Simulation summary

According to HSE06, with r2SCAN's spin-orbit correction, YGa3S6 (#148) has a theoretical bandgap of the PV cell absorber of 2.23 eV.

According to HSE06, with r2SCAN's spin-orbit correction, Hg2SnSiP4 (#82) has a theoretical bandgap of the PV cell absorber of 1.17 eV.

According to HSE06, with r2SCAN's spin-orbit correction, Cu2SiTe3 (#9) has a theoretical bandgap of the PV cell absorber of 0.72 eV.

At the HSE06, with r2SCAN's spin-orbit correction level, MgHgO2 (#166) shows a theoretical bandgap of the PV cell absorber of 3.08 eV.

According to HSE06, with r2SCAN's spin-orbit correction, Ba2BiTaO6 (#12) (light: sun, lifetime: 1, gap: HSE06, bands: semilocal, hole mobility: 0.98) (remark: with an input set by hand) has a theoretical bandgap of the PV cell absorber of 2.95 eV. Experimentally, Ba2BiTaO6 (R-3) has a band gap of 3.2 eV (film, 40 nm, optical absorption).

At the HSE06, with r2SCAN's spin-orbit correction level, Ag2Ga2Se3S (#5) shows a theoretical bandgap of the PV cell absorber of 1.56 eV.

At the HSE06, without spin-orbit coupling level, zinc-blende aluminum monophosphide (#216) shows a theoretical bandgap of the PV cell absorber of 2.29 eV. When it is measured, the band gap is 2.45 eV (zincblende, 298 K, indirect).

According to HSE06, with r2SCAN's spin-orbit correction, CdSb2O5 (#61) has a theoretical bandgap of the PV cell absorber of 2.32 eV.

At the HSE06, with r2SCAN's spin-orbit correction and a shift set by hand level, Ca8As5Br (#82) (light: lamp, lifetime: 1, gap: HSE06, bands: semilocal, shift: -0.47) (remark: with an input set by hand) shows a theoretical bandgap of the PV cell absorber of 1.58 eV.

According to G0W0@r2SCAN, with r2SCAN's spin-orbit correction, CdAlSbS (#160) (light: sun, lifetime: 1, gap: G0W0, bands: semilocal) has a theoretical bandgap of the PV cell absorber of 1.12 eV.

At the HSE06, with r2SCAN's spin-orbit correction level, TeBrCl (P21/c) (light: 520, lifetime: 1, gap: HSE06, bands: semilocal) shows a theoretical bandgap of the PV cell absorber of 1.64 eV.

At the HSE06, with r2SCAN's spin-orbit correction level, TiGeO3 (#148) shows a theoretical bandgap of the PV cell absorber of 1.84 eV.

According to HSE06, with r2SCAN's spin-orbit correction, BiGeTe3 (#148) (light: 638, lifetime: 1, gap: HSE06, bands: semilocal) has a theoretical bandgap of the PV cell absorber of 0.28 eV.

At the HSE06, with r2SCAN's spin-orbit correction level, Ba2OBr2 (#72) shows a theoretical bandgap of the PV cell absorber of 4.51 eV.

At the G0W0@r2SCAN, with r2SCAN's spin-orbit correction level, Zn5Se4S (#160) (light: 450, lifetime: 1, gap: G0W0, bands: semilocal) shows a theoretical bandgap of the PV cell absorber of 2.72 eV. Experimentally, ZnS0.2Se0.8 (P63mc) has a band gap of 2.84 eV (nanostructure, UV-vis absorption edge).

According to HSE06, with r2SCAN's spin-orbit correction, ZnGaAsS (#160) has a theoretical bandgap of the PV cell absorber of 1.88 eV.

According to HSE06, with r2SCAN's spin-orbit correction, Rb2SiAs2 (Ibam) has a theoretical bandgap of the PV cell absorber of 1.70 eV.

At the HSE06, with r2SCAN's spin-orbit correction level, LiNb6Cl19 (#51) shows a theoretical bandgap of the PV cell absorber of 1.68 eV.

According to HSE06, with r2SCAN's spin-orbit correction, Cd4BeTe5 (#82) has a theoretical bandgap of the PV cell absorber of 1.72 eV.

According to HSE06, with r2SCAN's spin-orbit correction, Ga4SnSb2Te (#121) has a theoretical bandgap of the PV cell absorber of 0.47 eV.

At the HSE06, with r2SCAN's spin-orbit correction level, HgTeO3 (mercuric tellurite) (#2) shows a theoretical bandgap of the PV cell absorber of 3.52 eV.

According to G0W0@r2SCAN, with r2SCAN's spin-orbit correction, chalcopyrite cadmium silicon diarsenide (light: lamp, lifetime: 1, gap: G0W0, bands: semilocal) has a theoretical bandgap of the PV cell absorber of 1.45 eV. Experiment gives it a band gap of 1.51 eV (chalcopyrite).

At the HSE06, with r2SCAN's spin-orbit correction level, sulvanite copper niobium sulfide shows a theoretical bandgap of the PV cell absorber of 2.57 eV.

At the HSE06, with r2SCAN's spin-orbit correction level, InGaSeS2 (Cmc21) shows a theoretical bandgap of the PV cell absorber of 2.44 eV.